1. Mn2CoGe2 (Amm2, #38): DFT (r2SCAN) total magnetic moment per atom 1.55 μ_B/atom
2. Gd2VO4(AsO4) (I-4m2, #119): DFT (r2SCAN) mean atomic volume 13.7 Å^3/atom
3. phase III sodium sulphate: hybrid DFT (HSE06) total magnetic moment per atom 0.00 μ_B/atom
4. Os2Sb3AsTe2 (P-1): r²SCAN+rVV10 mean atomic volume 24.4 Å^3/atom
5. CsVMoBr6 (P3m1): r²SCAN+U total magnetic moment per atom 0.00 μ_B/atom
6. Nb2Br7F3 (C2, #5): r²SCAN+rVV10 density 3.88 g/cc, decomposition energy ΔEd (compound minus competing phases) 14 meV per atom, cohesion energy 3.91 eV per atom
7. KNa4Au (I4/mcm, #140): DFT (r2SCAN) density 2.31 g/cc, decomposition energy ΔEd (compound minus competing phases) 32 meV per atom, cohesion energy 1.54 eV per atom, DOS(EF) 0.39 per eV per atom
8. Li2Pd (P6_3/mmc, #194): DFT (r2SCAN) mean atomic volume 13.8 Å^3/atom [experiment: Li2Pd (P6/mmm): volume = 14.09 Å³/atom (diffraction)]
9. Sr3Fe2O4Cl2 (I4/mmm): r²SCAN+U total magnetic moment per atom 0.00 μ_B/atom
10. ordered InSb0.5As0.5 (I-42d, #122): HSE06+D3 calculated minimum vertical gap between the valence and conduction bands 0.54 eV, density 5.86 g/cc, decomposition energy ΔEd (compound minus competing phases) 11 meV per atom [experiment: InSb0.5As0.5 (alloy, zinc blende, F-43m): band gap = 0.11 eV (film, 5 K, magneto-infrared transmission)]
11. LiV2B6 (P6/mmm, #191): DFT (r2SCAN) density 3.90 g/cc, cohesion energy 5.93 eV per atom, DOS(EF) 0.24 per eV per atom
12. Cr4O5(OH)3 (Pm, #6): PBE+U density 4.46 g/cc, DOS(EF) 0.08 per eV per atom
13. Tl6VI8 (Fm-3m, #225): r²SCAN+U+rVV10 calculated minimum vertical gap between the valence and conduction bands 2.05 eV
14. CaNpAl4 (F-43m, #216): DFT (r2SCAN) G 49.6 GPa, elastic modulus (E) 120 GPa
15. Ba2CoRuO6 (P6_3mc, #186): r²SCAN+U formation energy -2.11 eV per atom
16. KBiHfS4 (Pmma, #51): DFT (r2SCAN) mean atomic volume 29.0 Å^3/atom